cubic CdO (space group F-43m, cubic) was studied in MACE-MPA-0 (machine-learned potential), where its VRH shear modulus G equals 17.81 GPa, its E_VRH equals 50.09 GPa, its elastic modulus C11 equals 99.99 GPa, its elastic modulus C12 equals 83.81 GPa, its elastic modulus C44 equals 29.97 GPa and its Poisson's ratio (Hill) equals 0.406.

rhombohedral AlInO3 (space group R3c, rhombohedral) (+1.5% uniaxial strain along [1-100]) was studied in PET-OMAD-S (machine-learned potential), where its mean atomic volume equals 10 A^3/atom.

wurtzite AlSb (+0.5% biaxial strain in the (11-20) plane) was studied in r²SCAN+D4, where its mean atomic volume equals 29 A^3/atom. When unstrained AlSb (F-43m) is measured, the volume is 28.86 Å³/atom (diffraction).

Within revPBE, monoclinic HfMgK2O4 (space group C2/m, monoclinic) (+2% uniaxial strain along [001]) (remark: doubtful) is found to have a hole effective mass (harmonic mean over directions) of 2.120 m0.

Within PET-OMat-S (machine-learned potential), monoclinic Sn2HfN4 (space group Pm, monoclinic) is found to have a lowest zone-centre optic mode frequency (negative when imaginary) of 57.68 cm-1.

MoCoNiSi6 (space group I4mm) (+1.5% biaxial strain in the (001) plane) was studied in PBE, where its cell length a equals 3.696 Å, its length of lattice vector c equals 18.68 Å, its mass per unit volume equals 4.974 g/cm3, its average nearest-neighbor distance equals 2.348 Å, its shortest Mo–neighbor distance in the first coordination shell equals 2.593 Å and its longest center-to-vertex distance in the Mo coordination polyhedron equals 2.639 Å.

Within rigid-ion Morse (force field), cubic BaTiO3 (space group Pm-3m) (+2% biaxial strain in the (001) plane) is found to have an E_strain of 6.259 meV per atom and an average in-plane stress (tensile positive) of 3.805 GPa.

Within PBE, orthorhombic NiCo2Rh (space group Pmm2, orthorhombic) is found to have a longest center-to-vertex distance in the Co coordination polyhedron of 2.636 Å.

orthorhombic TiNbPb2O6 (space group Pmm2, orthorhombic) was studied in PET-MAD-S 1.6 (machine-learned potential), where its mean atomic volume equals 13 A^3/atom.

Within LDA, orthorhombic AlGa2BN4 (space group Pmm2, orthorhombic) is found to have a hole effective mass (harmonic mean over directions) of 1.453 m0.

Within PBEsol, cubic perovskite MnKF3 (space group Pm-3m, cubic) is found to have a θ_D from elastic constants of 390.4 K. In experiments on it, the Debye temperature is 408.7 K (perovskite, single crystal, 298 K, from elastic constants, from Hill average velocities, ultrasonic pulse).

trigonal SnBaCO (space group P3m1, trigonal) was studied in PBEsol (remark: doubtful), where its formation energy per atom equals -0.6 eV atom⁻¹.